Computed values

With PBE+D3(BJ), we obtain for Mo2S3Se [R3m] (-1% biaxial strain in the (0001) plane) a volume of 17.5 Å³/atom. Calculations on c-Si with PBEsol yield a volume of 20.0 Å³/atom. Measurements on Si (Fd-3m) find a volume of 20.02 Å³/atom (diffraction). Calculations on Fe3LaSi2 [P6/mmm] (no spin) with PBE yield a volume of 14.6 Å³/atom. Calculations on InGa2ScN4 [P-42m] (+2% uniaxial strain along [100]) with GFN1-xTB (tight binding) yield a volume of 12.0 Å³/atom.